{"formula": "Ba2FeTaO6", "sg": "Fm-3m", "xc": "GGA-PBEsol", "magnetization M [μB per atom]": 0.50}
{"formula": "ZrTi3O8", "sg": "P2", "case": "at a pressure of 15 GPa", "xc": "MACE-MPA-0 (machine-learned potential)", "frequency of the lowest Γ-point optical mode (negative values denote imaginary frequencies) [1/cm]": -80.05}
{"formula": "Ca4PSbO", "sg": "I4mm", "case": "+0.8% equibiaxial strain in (001)", "xc": "GGA-PBE", "V/N [A^3/atom]": 24.5}
{"formula": "Ge4TeS3Se4", "sg": "P3m1", "xc": "DFT-LDA", "calculated band gap [eV]": 0.00}
{"formula": "wurtzite GaSb", "sg": "P6_3mc", "xc": "PBE+D3", "remark": "without LO-TO splitting", "highest-frequency Γ mode without LO–TO splitting [1/cm]": 230, "lab value": "GaSb (zinc blende, F-43m): highest zone-centre phonon = 225.6 cm⁻¹ (Raman scattering)"}
{"formula": "Ti2WVO8", "sg": "Cmmm", "xc": "r2SCAN+rVV10", "remark": "not the ground state", "formation energy [eV/atom]": -2.92}
{"formula": "Lu2GaScO6", "sg": "P-6m2", "case": "+1.5% [1-100] uniaxial strain", "xc": "DFT-LDA", "average electron effective mass [m₀]": 0.85}
{"formula": "Pb2ZrTiO6", "sg": "P4/mmm", "xc": "r²SCAN", "remark": "doubtful", "average electron effective mass [m₀]": 0.84}
{"formula": "tetragonal SrSnO3", "sg": "I4/mcm", "case": "+2.25% [001] uniaxial strain", "xc": "rigid-ion Morse (force field)", "V/N [A^3/atom]": 13.5, "lab value": "unstrained SrSnO3 (Pnma): volume = 13.13 Å³/atom (diffraction)"}
{"formula": "Sc4InGaN6", "sg": "C2/m", "xc": "GGA-PBE", "calculated min. direct gap [eV]": 1.049}
{"formula": "Cd5S3Se2", "sg": "Cm", "case": "+1.5% biaxial strain in the (001) plane", "xc": "GGA-PBE", "hole conductivity effective mass (directional harmonic mean) [m₀]": 0.229, "E_strained − E_unstrained [meV per atom]": 2.242, "average in-plane normal stress (+ tensile, − compressive) [GPa]": 0.869}
{"formula": "La2MnAlO6", "sg": "P4/mmm", "case": "at a pressure of 4 GPa", "xc": "HSE", "magnetization M [μB per atom]": 0.40}
{"formula": "MnFe3", "sg": "P4/mmm", "xc": "GGA-PBEsol", "remark": "doubtful", "Fermi-surface average of vF [10⁵ m/s]": 2.451}
{"formula": "In4GaP3As2", "sg": "R3m", "case": "+2.4% equibiaxial strain in (0001)", "xc": "GFN1-xTB (tight binding)", "V/N [A^3/atom]": 26.7}
{"formula": "GaB2As3", "sg": "Imm2", "case": "+0.5% biaxial strain in the (001) plane", "xc": "PET-OMat-S (machine-learned potential)", "remark": "without LO-TO splitting", "highest-frequency Γ mode without LO–TO splitting [1/cm]": 616}
{"formula": "In6Se5S", "case": "sheet, -2.4% biaxial strain in its plane", "xc": "GGA-PBEsol", "E_strained − E_unstrained [meV per atom]": 9.312, "average in-plane stress (tensile positive) [N/m]": -1.899}
{"formula": "Ga2SeS", "sg": "R3m", "xc": "HSE06@PBE", "calculated band gap [eV]": 1.88}
{"formula": "In2Ga3N5", "sg": "R3m", "case": "+1.5% shear deformation between [1-100] and [11-20]", "xc": "GGA-PBEsol", "E_strained − E_unstrained [meV per atom]": 0.844, "τ_shear [GPa]": 1.287}
{"formula": "GeSi3O8", "sg": "C2/m", "case": "-0.8% equibiaxial strain in (001)", "xc": "GGA-PBEsol", "frequency of the lowest Γ-point optical mode (negative values denote imaginary frequencies) [1/cm]": 198.9}
{"formula": "La2ScYO6", "sg": "P2_1/c", "xc": "r2SCANh", "calculated band gap [eV]": 5.81}
{"formula": "FeB-type TiSi", "case": "+1.6% [001] uniaxial strain", "xc": "GGA-PBEsol", "density of states within about 0.2 eV of the Fermi energy [states/eV per atom]": 0.316, "E_strained − E_unstrained [meV per atom]": 3.189, "σ (uniaxial, tension positive) [GPa]": 4.479}
{"formula": "C15 YCo2", "xc": "GGA-PBEsol", "density [g/cm³]": 7.858, "mean nearest-neighbour distance [Å]": 2.634, "unit-cell parameter a [Å]": 7.044, "⟨dNN⟩ (Y site, 16-fold coordination) [Å]": 2.953, "lab value": "a = 7.197 Å (powder XRD)"}
{"formula": "SnSi5", "sg": "C2/m", "case": "-1.5% equibiaxial strain in (100)", "xc": "DFT-LDA", "V/N [A^3/atom]": 21.4}
{"formula": "Cu2CrO4", "sg": "C2/c", "xc": "GGA-PBEsol", "remark": "doubtful: it relaxed to a cell whose proportions differ from the given one's by over 8%", "formation energy [eV/atom]": -1.16}
{"formula": "Co4PtGe", "sg": "P-6m2", "xc": "DFT-LDA", "magnetization M [μB per atom]": 0.81}
{"formula": "MnFe2Co", "sg": "C2/m", "case": "-1.2% [100] uniaxial strain", "xc": "GGA-PBE", "magnetization M [μB per atom]": 2.04}
{"formula": "FeNbTe2Se2", "sg": "P-6m2", "xc": "rVV10", "magnetization M [μB per atom]": 0.27}
{"formula": "Rb6InAlO6", "sg": "Cm", "xc": "DFT-LDA", "V/N [A^3/atom]": 19.1}
{"formula": "NiCo2Al6", "sg": "P4/mmm", "case": "at 4 GPa", "xc": "GGA-PBE", "density of states within about 0.2 eV of the Fermi energy [states/eV per atom]": 0.491}
{"formula": "InAl3P2Sb2", "sg": "R3m", "xc": "GGA-PBEsol", "calculated band gap [eV]": 0.42}
{"formula": "AlCu", "sg": "P4/mmm", "case": "+1.5% biaxial strain in the (001) plane", "xc": "vdW-DF-cx", "remark": "without LO-TO splitting", "highest-frequency Γ mode without LO–TO splitting [1/cm]": 276}
{"formula": "SbAsNb2O8", "sg": "P1", "xc": "PET-OMat-S (machine-learned potential)", "V/N [A^3/atom]": 13.9}